{"compound": "MnFePtNi intermetallic", "space_group": "Pmmm", "method": "PET-OMat-S (machine-learned potential)", "bulk modulus B [GPa]": 110}
{"compound": "cesium indium sulfide (CsInS2)", "space_group": "I-42d", "method": "PET-OMAD-S (machine-learned potential)", "bulk modulus B [GPa]": 25}
{"compound": "AuAg3In2", "space_group": "P-6m2", "method": "MACE-MPA-0 (machine-learned potential)", "bulk modulus B [GPa]": 71}
{"compound": "MoN2", "space_group": "P63/mmc", "method": "r2SCAN", "bulk modulus B [GPa]": 350, "experimental value": "MoN2 (3-layer polytype, R3m): bulk modulus 77 GPa (powder, 300 K, synchrotron XRD in diamond-anvil cell)"}
{"compound": "Cd4S3Se", "space_group": "P3m1", "method": "SevenNet-l3i5 (machine-learned potential)", "bulk modulus B [GPa]": 51}
{"compound": "cadmium zinc selenide (CdZnSe2)", "space_group": "P3m1", "method": "PET-OMat-S (machine-learned potential)", "bulk modulus B [GPa]": 49}
{"compound": "Ga5NP2As2", "space_group": "R3m", "method": "PET-OMAD-S (machine-learned potential)", "bulk modulus B [GPa]": 80}
{"compound": "monoclinic hafnium dioxide", "space_group": "P2_1/c", "method": "MACE-MPA-0+D3(BJ) (machine-learned potential)", "bulk modulus B [GPa]": 195, "experimental value": "bulk modulus 195 GPa (X-ray diffraction under pressure)"}
{"compound": "La2FeAlO6", "space_group": "P4/mmm", "method": "PET-OMat-S (machine-learned potential)", "bulk modulus B [GPa]": 128}
{"compound": "Cu4AlGa3O8", "space_group": "P-3m1", "method": "MACE-MPA-0 (machine-learned potential)", "bulk modulus B [GPa]": 143}
{"compound": "Nb5C2N3", "space_group": "R-3m", "method": "PET-OMat-S (machine-learned potential)", "bulk modulus B [GPa]": 278}
{"compound": "InGa5P3As3", "space_group": "P3m1", "method": "GFN1-xTB (tight binding)", "bulk modulus B [GPa]": 65}